rock-salt ZrN in Fm-3m | DFT-PBEsol | volume 11.8 Å^3/atom [experiment: volume 11.99 Å³/atom (diffraction)]
Cu in Fm3̄m, #225, under an applied pressure of 1.5 GPa | EAM (force field) | volume 11.7 Å^3/atom [experiment: Cu (Fm-3m) at ambient pressure: volume 11.50 Å³/atom (diffraction)]
AgAl₃ intermetallic in Cmmm, #65 | WC | volume 16.4 Å^3/atom
B2 RhY in Pm-3m | DFT-PBEsol | volume 19.3 Å^3/atom [experiment: volume 19.77 Å³/atom (diffraction)]
NbRe₂ intermetallic in I4/mmm, #139 | rev-vdW-DF2 | volume 15.8 Å^3/atom
D022-TiGa₃, ε_biax = -0.5% in the (001) plane | rev-vdW-DF2 | volume 15.5 Å^3/atom [experiment: unstrained TiGa3 (I4/mmm): volume 15.75 Å³/atom (diffraction)]
antifluorite Li₂Se, [111] axis strained uniaxially by -1% | DFT-PBEsol | volume 17.5 Å^3/atom [experiment: unstrained Li2Se (Fm-3m): volume 18.05 Å³/atom (diffraction)]
calcium bromide CaBr₂ in Fm3̄m, #225 | PBE+D3 | volume 30.4 Å^3/atom [experiment: CaBr2 (Pnnm): volume 32.74 Å³/atom (diffraction)]